DFT results

Q: What does revPBE give for a (11-20)-oriented GaAlSb2 surface (#160) (slab thickness = 11.0 Å)?
A: The theoretical minimum direct band gap is 0.696 eV.

Q: What does GGA-PBE give for a (11-20)-oriented ScTlS2 surface (#194) (slab thickness = 9.5 Å)?
A: The surface formation energy is 0.5 J/m2.

Task: estimate the GGA-PBE result for Ni2GeSi (#11) (remark: doubtful).
Answer: average DOS within approximately ±0.2 eV of the Fermi level 0.289 states/eV per atom

Task: estimate the vdW-DF-C09 result for a (001)-oriented rutile HfO2 surface (#136) (slab thickness = 8.0 Å).
Answer: theoretical band gap 3.3 eV
Experimentally, bulk HfO2 (phase not stated) has a band gap of 5.5 eV.

Q: What does revPBE+D3(BJ) give for a neutral Sb-on-Se antisite (3-fold site) in a sheet of Sb2Se3 (35-atom cell)?
A: The theoretical largest energy gap near the Fermi level is 0.630 eV and the theoretical E_LUMO − E_HOMO is 0.000 eV.

Task: estimate the GGA-PBEsol result for Sn-site Ga (Ga_Sn) in kesterite Cu2ZnSnS4 (substituted fraction x = 1/4) (remark: doubtful).
Answer: avg. dopant–NN distance (4 neighbors) 2.302 Å

Task: estimate the rev-vdW-DF2 result for In2CS (R3m).
Answer: theoretical band gap 0.0 eV

Q: What does MACE-MPA-0+D3(BJ) (machine-learned potential) give for a (010)-oriented MgZnO2 surface (#26) (slab thickness = 11.2 Å)?
A: The surface formation energy is 1.6 J/m2.

Q: What does PET-OMat-S (machine-learned potential) give for a (110)-oriented B2 FeCo surface (slab thickness = 4.0 Å)?
A: The surface formation energy is 2.3 J/m2.

Q: What does r2SCAN+SOC give for Br-site Se (Se_Br) in a sheet of Ca2CuO2Br2 (substituted fraction x = 1/8) (remark: doubtful: it includes the strain energy of another functional's geometry)?
A: The ΔE_sub is 2.1 eV.

Q: What does PBE+D3(BJ) give for a sheet of In2TeSe (R3m) (2 layers)?
A: The ionisation energy is 5.5 eV.

Q: What does PBE+D3(BJ) give for a neutral W vacancy defect (v_W) in NbW2MoS8 (#187) (vs. pure elements, 36 atoms/cell)?
A: The formation energy is 6.0 eV.

Q: What does PET-OMat-S (machine-learned potential) give for In2Al3As4Sb (#160)?
A: The bulk modulus is 54 GPa.

Q: What does r2SCAN+rVV10 give for a neutral N vacancy defect (v_N) in HfNCl (#59) (periodic cell with 24 atoms) (remark: doubtful)?
A: The cell spin magnetic moment is 0.488 μB and the largest local magnetic moment (spin contribution) is 0.075 μB.

Q: What does r2SCAN meta-GGA give for a neutral Hf vacancy defect (v_Hf) in TiP-type HfP (periodic cell with 32 atoms)?
A: The average DOS within approximately ±0.4 eV of the Fermi level is 0.309 states/eV per atom.

Task: estimate the PET-MAD-S 1.6 (machine-learned potential) result for the (010) surface of InBr (Cmcm) (6.0 Å film).
Answer: surface formation energy 0.1 J/m2

Task: estimate the r2SCAN meta-GGA result for Sc2InAlN4 (#8).
Answer: cell length a 10.45 Å, cell length b 3.146 Å, cell parameter along the c axis 5.430 Å and cell angle beta (conventional cell) 99.58 °

Q: What does PBE+D3(BJ) give for InAlGa2O6 (Cm) (remark: doubtful: it includes the strain energy of another functional's geometry)?
A: The formation enthalpy is -2.1 eV per atom.

Q: What does HSE06@PBE give for a (110)-oriented thortveitite-type In2Si2O7 surface (slab thickness = 5.2 Å)?
A: The theoretical band gap is 3.9 eV.

Task: estimate the GGA-PBE result for PtFeCo6 (#225).
Answer: average DOS within approximately ±0.4 eV of the Fermi level 1.024 states/eV per atom, degree of spin polarisation around EF -62.18 % and largest local magnetic moment (spin contribution) 2.886 μB

Q: What does DFT-LDA give for S substituting for Cl (13-fold site) in BaCaF2Cl2 (P4mm) (25% S)?
A: The theoretical largest energy gap near the Fermi level is 3.074 eV and the theoretical E_LUMO − E_HOMO is 0.025 eV.

Task: estimate the DFT-LDA result for a neutral Sb-on-In antisite defect (Sb_In) (next to 1 As and 3 Sb) in In2AsSb (#156) (vs. pure elements, 36 atoms/cell) (remark: doubtful: it includes the strain energy of another functional's geometry).
Answer: formation energy 1.3 eV

Task: estimate the GGA-PBEsol result for a (11-20)-oriented HfAl surface (#187) (slab thickness = 10.7 Å).
Answer: electron work function 3.3 eV

Task: estimate the EAM (force field) result for Co2AgCu (#99).
Answer: bulk modulus 135 GPa

Task: estimate the GGA-PBE result for a (0001)-oriented corundum-type In2O3 surface (slab thickness = 4.9 Å).
Answer: conduction band minimum below the vacuum level 4.4 eV
In experiments on In2O3 (Ia-3), the electron affinity is 4.5 eV.

Q: What does GGA-PBE give for a (100)-oriented orthorhombic GdScO3 surface (slab thickness = 5.8 Å)?
A: The conduction band minimum below the vacuum level is 2.8 eV.

Q: What does PBE0@PBE give for a (11-20)-oriented PbCdSSe surface (#160) (slab thickness = 10.6 Å)?
A: The conduction band minimum below the vacuum level is 3.1 eV.

Q: What does r2SCAN+D3(BJ) give for a neutral S interstitial (S_i) in Mo2SSe3 (#156) (vs. pure elements, 24 atoms/cell)?
A: The formation energy is 2.3 eV.

Task: estimate the PBE0@PBE result for Cs4TeSe5 (#8).
Answer: theoretical band gap 2.1 eV

Task: estimate the GGA-PBEsol result for Zn2SeS (#115).
Answer: highest zone-center phonon frequency of the computed cell 301.4 1/cm and enthalpy of mixing ΔH_mix from the F-43m end members ZnSe and ZnS 9.887 meV atom⁻¹

Task: estimate the GGA-PBEsol result for LiIr3 (Imm2).
Answer: cell length a 2.665 Å, cell length b 8.681 Å, cell parameter along the c axis 4.656 Å, ρ 17.99 g/cm^3, mean NN distance 2.588 Å and minimum distance between any two atoms 2.577 Å
Experimentally, it has a = 2.673, b = 8.695, c = 4.67 Å (diffraction, on the paper's own axes).

Task: estimate the HSE06 hybrid DFT result for an isolated sheet of InGaSeTe (#160) (1L nanosheet).
Answer: theoretical minimum direct band gap 1.202 eV